DFT results

CaCdS₂O₈ (#38) by PBEsol → lattice parameter along the a axis 6.929 Å, unit-cell parameter b 6.901 Å, c-axis lattice parameter 6.214 Å, theoretical density 3.851 g/cm³, average distance from each atom to its closest neighbor 1.621 Å
ZrMoN2 (P-3m1), at 2.5 GPa by PBEsol → lattice parameter along the a axis 2.925 Å, c-axis lattice parameter 5.795 Å, theoretical density 8.323 g/cm³, average distance from each atom to its closest neighbor 2.199 Å, min. N–1NN distance 2.172 Å, distance from N to its farthest first-shell neighbor 2.279 Å
ordered Ta₀.₅Nb₁.₅CN (#139), -1% biaxial strain in the (001) plane by r²SCAN → lattice parameter along the a axis 4.395 Å, c-axis lattice parameter 8.931 Å, theoretical density 9.853 g/cm³, average distance from each atom to its closest neighbor 2.197 Å, min. Nb–1NN distance 2.197 Å, distance from Nb to its farthest first-shell neighbor 2.259 Å
ZnSnO₃ (#155) by PBE → lattice parameter along the a axis 5.346 Å, c-axis lattice parameter 14.42 Å, theoretical density 6.478 g/cm³, average distance from each atom to its closest neighbor 2.056 Å, closest interatomic contact involving tin 2.061 Å
ordered In₁.₅Al₀.₅NSb (#35), at 3 GPa by r²SCAN → lattice parameter along the a axis 6.669 Å, unit-cell parameter b 8.499 Å, c-axis lattice parameter 6.019 Å, theoretical density 6.260 g/cm³, average distance from each atom to its closest neighbor 2.207 Å, min. N–1NN distance 1.843 Å
Ta2Re2SeTe7 (P3m1) by r2SCAN+rVV10 → lattice parameter along the a axis 3.636 Å, c-axis lattice parameter 27.12 Å, theoretical density 9.126 g/cm³, average distance from each atom to its closest neighbor 2.712 Å, min. Se–1NN distance 2.547 Å, distance from Se to its farthest first-shell neighbor 2.547 Å
ordered HfS₀.₂₅Se₁.₇₅ (#156) by rev-vdW-DF2 → lattice parameter along the a axis 3.732 Å, c-axis lattice parameter 24.64 Å, theoretical density 7.257 g/cm³, average distance from each atom to its closest neighbor 2.657 Å, min. S–1NN distance 2.558 Å, distance from S to its farthest first-shell neighbor 2.558 Å
HfNiSi₂ (#51) by PBE → lattice parameter along the a axis 7.148 Å, unit-cell parameter b 3.563 Å, c-axis lattice parameter 4.765 Å, theoretical density 8.028 g/cm³, average distance from each atom to its closest neighbor 2.447 Å
rock-salt SnSb (Fm-3m) by PBEsol → lattice parameter along the a axis 6.077 Å, theoretical density 7.118 g/cm³, average distance from each atom to its closest neighbor 3.038 Å; vs lab value: a = 6.142 Å (cubic B1), density = 6.94 g/cm³ (B1)
Zr₅CN₄ (#12) by r²SCAN → lattice parameter along the a axis 10.81 Å, unit-cell parameter b 3.266 Å, c-axis lattice parameter 7.990 Å, theoretical density 7.088 g/cm³, average distance from each atom to its closest neighbor 2.281 Å, conventional unit cell angle β 119.5 deg
MgPtAs₂ (#160) by PBE → lattice parameter along the a axis 4.191 Å, c-axis lattice parameter 19.39 Å, theoretical density 6.237 g/cm³, average distance from each atom to its closest neighbor 2.448 Å
ordered Ta₀.₅Nb₀.₅VO₅ (#6), +1% biaxial strain in the (100) plane by PBE → lattice parameter along the a axis 5.490 Å, unit-cell parameter b 3.487 Å, c-axis lattice parameter 11.99 Å, theoretical density 3.877 g/cm³, average distance from each atom to its closest neighbor 1.789 Å, min. V–1NN distance 1.640 Å
ZrNb₄N₅ (#71) by PBEsol → lattice parameter along the a axis 3.113 Å, unit-cell parameter b 4.382 Å, c-axis lattice parameter 15.78 Å, theoretical density 8.223 g/cm³, average distance from each atom to its closest neighbor 2.181 Å
Ta₃SeI₇ (#186), at 2 GPa by PBE+D3(BJ) → lattice parameter along the a axis 7.443 Å, c-axis lattice parameter 13.03 Å, theoretical density 8.022 g/cm³, average distance from each atom to its closest neighbor 2.719 Å
CuAu-I Al₀.₅Ga₀.₅As by PBEsol → lattice parameter along the a axis 4.012 Å, c-axis lattice parameter 5.669 Å, theoretical density 4.487 g/cm³, average distance from each atom to its closest neighbor 2.456 Å
Fe₂PtPd (#47) by PBEsol → lattice parameter along the a axis 2.678 Å, unit-cell parameter b 3.726 Å, c-axis lattice parameter 5.362 Å, theoretical density 12.82 g/cm³, average distance from each atom to its closest neighbor 2.655 Å
corundum-type Cr₂O₃ by PBEsol → lattice parameter along the a axis 4.847 Å, c-axis lattice parameter 13.74 Å, theoretical density 5.418 g/cm³, average distance from each atom to its closest neighbor 1.939 Å; vs lab value: a = 4.961 Å (corundum, 298 K), density = 5.21 g/cm³ (corundum)
As₂Te₃ (#12), +1.6% uniaxial strain along [100] by PBE+D3(BJ) → lattice parameter along the a axis 14.30 Å, unit-cell parameter b 4.028 Å, c-axis lattice parameter 9.688 Å, theoretical density 6.373 g/cm³, average distance from each atom to its closest neighbor 2.746 Å, min. Te–1NN distance 2.680 Å; vs lab value: As2Te3 (C2/m): a = 14.342, b = 4.016, c = 9.89 Å (300 K, powder X-ray diffraction, on the paper's own axes); unstrained As2Te3 (monoclinic, C2/m): density = 6 g/cm³ (single crystal, 293 K)
CoAuNi₂Si₄ (#6), -3% biaxial strain in the (001) plane by PBEsol → lattice parameter along the a axis 5.080 Å, unit-cell parameter b 3.335 Å, c-axis lattice parameter 5.884 Å, theoretical density 8.091 g/cm³, average distance from each atom to its closest neighbor 2.280 Å, min. Au–1NN distance 2.382 Å
ordered Cd₀.₈Hg₀.₂Te (#160), -1.6% biaxial strain in the (0001) plane by PBEsol → lattice parameter along the a axis 4.525 Å, c-axis lattice parameter 56.96 Å, theoretical density 6.355 g/cm³, average distance from each atom to its closest neighbor 2.794 Å, min. Cd–1NN distance 2.792 Å, distance from Cd to its farthest first-shell neighbor 2.807 Å
Hg3Zn5S8 (P3m1) by PBE → lattice parameter along the a axis 3.978 Å, c-axis lattice parameter 26.34 Å, theoretical density 5.453 g/cm³, average distance from each atom to its closest neighbor 2.395 Å, min. Hg–1NN distance 2.550 Å, distance from Hg to its farthest first-shell neighbor 2.552 Å
CaSnF2I2, sheet by LDA → lattice parameter along the a axis 3.952 Å, average distance from each atom to its closest neighbor 2.645 Å, vertical distance between the top and bottom atoms 5.881 Å
AuSbO₂ (#166) by PBE → lattice parameter along the a axis 3.651 Å, c-axis lattice parameter 18.44 Å, theoretical density 8.208 g/cm³, average distance from each atom to its closest neighbor 2.114 Å
CdZnS2 (P3m1), +1.5% biaxial strain in the (11-20) plane by PBEsol → lattice parameter along the a axis 3.968 Å, c-axis lattice parameter 26.52 Å, theoretical density 4.511 g/cm³, average distance from each atom to its closest neighbor 2.394 Å, min. Zn–1NN distance 2.331 Å, distance from Zn to its farthest first-shell neighbor 2.405 Å
YGa₂AlN₄ (#6), +1.6% uniaxial strain along [100] by PBEsol → lattice parameter along the a axis 5.281 Å, unit-cell parameter b 3.293 Å, c-axis lattice parameter 5.819 Å, theoretical density 5.110 g/cm³, average distance from each atom to its closest neighbor 1.947 Å, min. N–1NN distance 1.842 Å
GeS (R3m), -0.75% biaxial strain in the (0001) plane by LDA → lattice parameter along the a axis 3.709 Å, c-axis lattice parameter 9.439 Å, theoretical density 4.639 g/cm³, average distance from each atom to its closest neighbor 2.534 Å, min. S–1NN distance 2.534 Å, distance from S to its farthest first-shell neighbor 2.792 Å; vs lab value: unstrained GeS (amorphous): density = 3.31 g/cm³ (freshly precipitated powder)
W₃S₅Se, freestanding sheet, +2.25% uniaxial strain along a shortest lattice vector by r²SCAN → lattice parameter along the a axis 3.277 Å, unit-cell parameter b 16.55 Å, average distance from each atom to its closest neighbor 2.415 Å, vertical distance between the top and bottom atoms 3.278 Å, min. S–1NN distance 2.396 Å, distance from S to its farthest first-shell neighbor 2.428 Å
1T-SnSe₂ (#164) by PBE+D3(BJ) → lattice parameter along the a axis 3.842 Å, c-axis lattice parameter 6.008 Å, theoretical density 5.982 g/cm³, average distance from each atom to its closest neighbor 2.731 Å, min. Sn–1NN distance 2.731 Å, distance from Sn to its farthest first-shell neighbor 2.731 Å; vs lab value: a = 3.807, c = 6.128 Å (diffraction), density = 6.01 g/cm³ (trigonal)
InTe (P63/mmc), -3.6% biaxial strain in the (0001) plane by PBE+D3(BJ) → lattice parameter along the a axis 4.155 Å, c-axis lattice parameter 17.90 Å, theoretical density 6.018 g/cm³, average distance from each atom to its closest neighbor 2.800 Å, min. In–1NN distance 2.774 Å, distance from In to its farthest first-shell neighbor 2.825 Å; vs lab value: unstrained InTe (tetragonal, I4/mcm): density = 6.29 g/cm³
Sc2In2AlN5 (R3m), +1.2% biaxial strain in the (0001) plane by PBEsol → lattice parameter along the a axis 3.199 Å, c-axis lattice parameter 38.44 Å, theoretical density 6.091 g/cm³, average distance from each atom to its closest neighbor 2.226 Å, min. In–1NN distance 2.293 Å, distance from In to its farthest first-shell neighbor 2.334 Å
ordered AlAs₀.₅Sb₀.₅ (#115) by PBE → lattice parameter along the a axis 4.232 Å, c-axis lattice parameter 5.980 Å, theoretical density 3.886 g/cm³, average distance from each atom to its closest neighbor 2.560 Å, min. As–1NN distance 2.527 Å, distance from As to its farthest first-shell neighbor 2.527 Å
Gd₉Nb₄As (#194) by PBE+U → lattice parameter along the a axis 9.659 Å, c-axis lattice parameter 9.643 Å